Computed values

crystal & space group & system & experimental value & method & remark & result \\
\hline
BaSm$_{2}$ZnO$_{5}$ & Pnma, No. 62 & - & - & r2SCAN+D3 & 4f levels left out & calculated minimum direct band gap 3.53 eV \\
rock-salt LaS & Fm-3m & - & - & PBE+D3 & - & modulus of elasticity in shear (isotropic) 41.5 GPa; polycrystalline elastic modulus E 108 GPa; orientation-averaged Poisson's ratio 0.295; stiffness matrix element C11 217 GPa; stiffness matrix element C12 22.6 GPa; stiffness matrix element C13 22.6 GPa \\
Laves phase CsBi$_{2}$ & Fd-3m, No. 227 & - & - & LDA & - & V/N 36 Å³ per atom \\
green phase BaHo$_{2}$CuO$_{5}$ & - & - & - & HSE06+D3 & 4f levels left out & calculated minimum direct band gap 3.80 eV \\
delafossite cuprous chromite & - & - & bulk modulus = 156.7 GPa (powder, high-pressure X-ray diffraction) & r2SCAN, Reuss's bound, as under hydrostatic pressure & - & incompressibility 160 GPa \\
chernovite-(Y) (yttrium arsenate) & - & using the r²SCAN-relaxed structure & - & r2SCAN with independent particles and HSE06's gap, where absorption reaches 1 per μm & - & calculated optical bandgap (E$_{g}$^opt) 6.49 eV \\
filled skutterudite CeFe4P12 & Im-3 & - & a = 7.791 Å (single crystal, 300 K, synchrotron X-ray azimuthal scan) & r2SCAN-L & - & lattice parameter along the a axis 7.802 Å \\
γ-germanium nitride & - & - & Ge3N4 (phase not stated): formation enthalpy = -15.1 kcal/mol, or -0.0935 eV/atom (298 K) & HSE & - & ΔH$_{f}$ 0.0 eV atom⁻¹ \\
Hg$_{3}$Se$_{2}$Br$_{2}$ & C2/m, No. 12 & - & volume = 28.79 Å³/atom (diffraction) & r2SCAN-L & - & V/N 30 Å³ per atom \\
rock-salt cerium monosulfide & - & - & volume = 24.11 Å³/atom (diffraction) & PET-OMat (a learned potential that was trained on PBE), at its own relaxed structure and not DFT's & - & V/N 23 Å³ per atom \\
Ag$_{2}$GeS$_{3}$ & Cmc2$_{1}$, No. 36 & - & smallest direct gap = 2.13 eV (powder, UV-vis diffuse reflectance) & vdW-DF3-opt2 & - & calculated minimum direct band gap 0.52 eV \\
pyrite-type manganese disulfide & - & - & formation enthalpy = -53.5 kcal/mol (298 K) & PBE+U & - & ΔH$_{f}$ -0.6 eV atom⁻¹ \\
Sr3Cr2O8 & R-3m & - & volume = 13.89 Å³/atom (diffraction) & r2SCAN+D4 & - & V/N 14 Å³ per atom \\
MgCr2O4 & Fd-3m & - & a = 8.333 Å (picrochromite, spinel, 299 K, X-ray diffraction) & r²SCAN & - & lattice parameter along the a axis 8.341 Å \\
antifluorite beryllium carbide & - & - & - & r2SCAN+D4 & - & incompressibility 209 GPa \\
ScCu$_{2}$ & I4/mmm, No. 139 & - & - & MACE-MPA-0 (a learned potential that was trained on PBE), at its own relaxed structure and not DFT's & - & V/N 15 Å³ per atom \\
NiSO$_{4}$ (nickel(II) sulfate) & Cmcm, No. 63 & - & volume = 10.68 Å³/atom (diffraction) & r2SCAN+D3 & - & V/N 10 Å³ per atom \\
olivine-type Mg$_{2}$GeSe$_{4}$ & - & - & - & revPBE & - & V/N 25 Å³ per atom \\
Tb3Fe5O12 & Ia-3d & - & - & LAK & 4f moments left out & spin moment at the Fe site 3.94 μ_B \\
zircon-type yttrium chromate(V) & - & - & - & HSEsol & - & ΔH$_{f}$ -2.7 eV atom⁻¹ \\
TlHgCl$_{3}$ & Pnma, No. 62 & - & - & HSE & - & V/N 32 Å³ per atom \\
UO & Fm-3m & - & - & HSE06+D3 & - & calculated band gap 0.0 eV \\
Ba$_{2}$YInTe$_{5}$ & Cmc2$_{1}$, No. 36 & - & volume = 35.49 Å³/atom (153 K, diffraction) & GGA-PBEsol & - & V/N 35 Å³ per atom \\
alpha-iron tetraphosphide & - & using the r²SCAN-relaxed structure & band gap = 0.32 eV (monoclinic, 300 K, thermal gap, twice the resistivity activation energy, resistivity vs temperature) & HSE06 with spin-orbit coupling & - & calculated minimum direct band gap 2.14 eV \\